Computed values

Calculations on SrFe<sub>2</sub>Se<sub>6</sub> [No. 162] with MS0 (remark: doubtful) yield a volume per atom of 23.9 Å^3/atom.
Calculations on AgCuCoSn [No. 47] (sheared by +3% between the [010] and [100] axes) with PBEsol yield a DOS within ~0.2 eV of E<sub>F</sub> of 0.641 states/eV per atom, an avg. Fermi velocity v<sub>F</sub> of 3.658 10⁵ m/s, a strain energy per atom of 3.729 meV/atom and a shearing stress of 2.772 GPa.
With rVV10, we obtain for C<sub>8</sub>H<sub>18</sub>N<sub>2</sub>Te<sub>4</sub> [No. 12] (pressure: 0.5 GPa) (remark: without LO-TO splitting) a highest-frequency Γ mode without LO–TO splitting of 3026 cm^-1.
With HSE06, we obtain for In3AlP3As [Pm] a computed bandgap energy of 1.43 eV.
With PBEsol, we obtain for HgMn<sub>3</sub>S<sub>2</sub>Te<sub>2</sub> [No. 8] (lattice fixed to that of HgZn<sub>3</sub>S<sub>2</sub>Te<sub>2</sub>) a computed bandgap energy of 0.00 eV.
Calculations on C<sub>16</sub>H<sub>22</sub>O<sub>8</sub> [No. 2] (pressure: 2 GPa) with HSE06+D3(BJ) (remark: doubtful: the cell isn't fully relaxed) yield a lowest optical phonon frequency at Γ (imaginary shown as negative) of 65.20 cm^-1.
Calculations on Sr<sub>3</sub>NiNb<sub>2</sub>O<sub>9</sub> (strontium nickel niobate) [No. 164] with MACE-MPA-0 (machine-learned potential) (remark: without LO-TO splitting) yield a highest-frequency Γ mode without LO–TO splitting of 797 cm^-1.
With TM, we obtain for RhPtAgAl [No. 216] (pressure: 10 GPa) a volume per atom of 14.3 Å^3/atom.
With r2SCAN, we obtain for D024 TiPt<sub>3</sub> ((0001)-plane biaxial strain: +2%, cell clamped out of plane) a nearest-neighbor distance averaged over all atoms of 2.791 Å, a d<sub>min</sub>(Pt–first shell) of 2.791 Å and a maximum first-shell bond length around platinum of 2.834 Å.
With HSE06, we obtain for ScTlSe2 [R-3m] a computed lowest direct bandgap of 2.015 eV.
With LDA, we obtain for FeCo<sub>10</sub>Ni [No. 25] a total magnetic moment per atom of 1.52 μ_B/atom.
Calculations on B<sub>7</sub>N<sub>2</sub>P<sub>5</sub> [No. 119] with SG4 (remark: doubtful: the gap is so narrow that the bands may be inverted) yield an electron effective mass of 0.28 m_0.
With PET-MAD-S 1.6 (machine-learned potential), we obtain for In<sub>2</sub>SnSTe<sub>2</sub> [No. 156] a lowest optical phonon frequency at Γ (imaginary shown as negative) of 48.09 cm^-1.
With MACE-MPA-0 (machine-learned potential), we obtain for PdAu2InBi [P3m1] (remark: without LO-TO splitting) a highest-frequency Γ mode without LO–TO splitting of 161 cm^-1.
With PBEsol, we obtain for Mn<sub>3</sub>Si (trimanganese silicide) [No. 194] (remark: not the ground state) a stiffness matrix element C44 of 52.31 GPa, a Poisson's ratio (Voigt–Reuss–Hill average) of 0.354, an aggregate compressional wave velocity V<sub>P</sub> of 6.188 km/s, a speed of sound (shear waves, polycrystal) of 2.945 km/s and a θ<sub>D</sub> from elastic constants of 444.4 K.
Calculations on TaPtSi [No. 62] with r2SCAN yield a DOS within ~0.4 eV of E<sub>F</sub> of 0.484 states/eV per atom, a G<sub>H</sub> of 81.55 GPa, a Hill Young's modulus E<sub>H</sub> of 219.8 GPa, a Poisson's ratio (Voigt–Reuss–Hill average) of 0.348, an aggregate compressional wave velocity V<sub>P</sub> of 4.857 km/s and a speed of sound (shear waves, polycrystal) of 2.347 km/s.
With r2SCAN, we obtain for LuBiO<sub>4</sub> [No. 141] a hole eff. mass (directional harmonic avg.) of 0.747 m_0.
Calculations on Rh<sub>3</sub>VAs<sub>4</sub> [No. 6] with r²SCAN+SOC yield a DOS within ~0.2 eV of E<sub>F</sub> of 0.391 states/eV per atom, a largest single-site spin moment (m<sub>max</sub>) of 1.446 μ_B and a largest single-atom μ<sub>orb</sub> (magnitude) of 0.009 μ_B.
Calculations on Bi<sub>6</sub>O<sub>8</sub>S [No. 148] with HSE06 yield an E<sub>onset</sub> (α = 10 μm⁻¹) of 3.502 eV, a R at 589 nm of 19.98 %, a real part of the complex refractive index at 589 nm of 2.616, an extinction coefficient κ (λ = 589 nm) of 0.000, a real part of the complex refractive index at 193 nm of 2.095 and an extinction coefficient κ (λ = 193 nm) of 1.673.
Calculations on RuAg<sub>4</sub>Cu<sub>5</sub> [No. 156] with PBEsol yield a spin polarization around the Fermi energy of 0.32 %.
Calculations on CrFeIr<sub>2</sub> [No. 47] (under biaxial strain of +3% in the (001) plane) with HSE06 (remark: doubtful: the run may have ended in a false, metastable or unconverged electronic or spin state) yield a total magnetic moment per atom of 0.98 μ_B/atom.
Calculations on C<sub>7</sub>H<sub>9</sub>NO<sub>2</sub>S [No. 1] with rVV10 (remark: doubtful: the cell isn't fully relaxed) yield a volume per atom of 9.5 Å^3/atom. As measured, C7H9NO2S (P1) has a volume of 10.14 Å³/atom (295 K, diffraction).
With PBEsol, we obtain for CoPt<sub>6</sub>Sn [No. 123] (under biaxial strain of -1% in the (001) plane) a volume per atom of 15.0 Å^3/atom.
With HSE12s, we obtain for VSiC<sub>2</sub> [No. 156] (uniaxial ε_[11-20] = +1%, ε<sub>⊥</sub> = 0) a DOS within ~0.4 eV of E<sub>F</sub> of 0.220 states/eV per atom.
Calculations on HgS (mercury sulfide) [No. 160] (lattice fixed to that of CdS) with PBEsol yield a stiffness matrix element C44 of 12.00 GPa, a Poisson's ratio (Voigt–Reuss–Hill average) of 0.403, an aggregate compressional wave velocity V<sub>P</sub> of 3.337 km/s, a speed of sound (shear waves, polycrystal) of 1.345 km/s and a θ<sub>D</sub> from elastic constants of 155.8 K. As measured, unstrained HgS (cinnabar, P3121) has a longitudinal speed of sound of 2.4 km/s and a transverse speed of sound of 1.27 km/s. As measured, unstrained HgS (phase not stated) has a Debye temperature of 152 K (calorimetric, extrapolated to 0 K).
Calculations on NbAu<sub>2</sub>Co [No. 123] with LDA yield a total magnetic moment per atom of 0.29 μ_B/atom.
With M06-SX, we obtain for NbMoB2 [Amm2] a DOS within ~0.2 eV of E<sub>F</sub> of 0.279 states/eV per atom and an avg. Fermi velocity v<sub>F</sub> of 7.740 10⁵ m/s.
Calculations on beta-tellurium dioxide ([001] axis strained uniaxially by +0.8%) with r²SCAN+D3(BJ) yield a computed bandgap energy of 2.57 eV. As measured, unstrained TeO2 (Pbca) has an optical gap of 3.7 eV (optical absorption).
With rev-vdW-DF2, we obtain for SrGeBr6 [Fm-3m] (remark: without LO-TO splitting) a highest-frequency Γ mode without LO–TO splitting of 188 cm^-1.
With SOGGA11, we obtain for MgYAu2 [P63/mmc] a computed bandgap energy of 0.00 eV.
With HSE06+D3, we obtain for CO<sub>2</sub> (carbon dioxide) [No. 60] a c of 5.977 Å, a crystallographic density D<sub>x</sub> of 1.563 g/cm3 and a nearest-neighbor distance averaged over all atoms of 1.162 Å. Experimentally, CO2 (solid, Pa-3) has a density of 1564 kg/m³ (194.75 K, solid at sublimation point).
Calculations on Mo<sub>3</sub>Cr<sub>3</sub>Ge<sub>2</sub> [No. 155] with r2SCAN yield a volume per atom of 13.5 Å^3/atom.